Calculations on CaNiF5 [P-1] with r2SCAN+U yield a cell volume per atom of 13.6 Å^3/atom. Calculations on Na2GeOsO6 [P2_1/c] with DFT-r2SCAN yield a cell volume per atom of 10.2 Å^3/atom. Calculations on VFe2MnO6 [R3] with DFT-r2SCAN yield a cell volume per atom of 10.0 Å^3/atom. With r2SCAN+rVV10, we obtain for Gd4Te7 [P-4m2] a cell volume per atom of 30.6 Å^3/atom. Calculations on Ru4Cs3P4 [P4mm] (no spin) with r2SCAN+rVV10 yield a cell volume per atom of 25.7 Å^3/atom. Calculations on In2NiSr [Cmcm] with DFT-r2SCAN yield a cell volume per atom of 23.5 Å^3/atom. With DFT-PBE, we obtain for Al2CoMn [I4/mmm] a cell volume per atom of 12.5 Å^3/atom. With DFT-r2SCAN, we obtain for Y2LuP3 [P-3m1] a cell volume per atom of 22.3 Å^3/atom. With DFT-r2SCAN, we obtain for NaB2AsO6 [C2/c] a cell volume per atom of 8.3 Å^3/atom. Calculations on PtSi2As2 [P2_1] with r2SCAN+rVV10 yield a cell volume per atom of 18.3 Å^3/atom. With DFT-PBE, we obtain for TaO [Pm-3m] (no spin) a cell volume per atom of 12.6 Å^3/atom. In the lab, TaO (Fm-3m) shows a volume of 10.81 Å³/atom (diffraction). With DFT-r2SCAN, we obtain for Ga7Pd2Sc [I4/mmm] (no spin) a cell volume per atom of 17.1 Å^3/atom.